DFT results

orthorhombic InScY2 in Imm2, No. 44 | DFT-r2SCAN | mean atomic volume 28 Å³/atom
rhombohedral Cs2PbC2O6 in R-3m, No. 166 | DFT-r2SCAN | mean atomic volume 18 Å³/atom
cubic C8H24Cl6N2Re in Fm-3m, No. 225 | r2SCAN+rVV10 | mean atomic volume 13 Å³/atom [experimental value: volume = 12.67 Å³/atom (diffraction)]
tetragonal In5Zr4Sc in P4/mmm, No. 123 | DFT-r2SCAN | mean atomic volume 22 Å³/atom
cubic Au3Na4CsF12 in Im-3, No. 204 | DFT-r2SCAN | mean atomic volume 15 Å³/atom
Ti2TaAu in P4/mmm | DFT-r2SCAN | mean atomic volume 17 Å³/atom
C8H8CdN4S2 in C2/c | r2SCAN+rVV10 | mean atomic volume 12 Å³/atom [experimental value: volume = 12.18 Å³/atom (150 K, diffraction)]
hexagonal PbHg4Ce in P6/mmm, No. 191 | DFT-r2SCAN | mean atomic volume 26 Å³/atom
tetragonal PdIrLaGe2 in P4/nmm, No. 129 | DFT-r2SCAN | mean atomic volume 19 Å³/atom
monoclinic In2CuLa2 in C2/m, No. 12 | DFT-r2SCAN | mean atomic volume 28 Å³/atom
tetragonal SnPd5Sb in P4/mmm, No. 123 | DFT-r2SCAN | mean atomic volume 17 Å³/atom
BaLa2Pd9 in R-3m | DFT-r2SCAN | mean atomic volume 20 Å³/atom
hexagonal Mg2Be3(PO4)3(OH)·6H2O in P63, No. 173 | DFT-r2SCAN | mean atomic volume 9 Å³/atom
NiGaTeO6 in P-31c | r2SCAN+U | mean atomic volume 11 Å³/atom
monoclinic Zn4O9P2 in P21, No. 4 | DFT-r2SCAN | mean atomic volume 11 Å³/atom
orthorhombic Ir2TlF11 in Ibam, No. 72 | DFT-r2SCAN | mean atomic volume 18 Å³/atom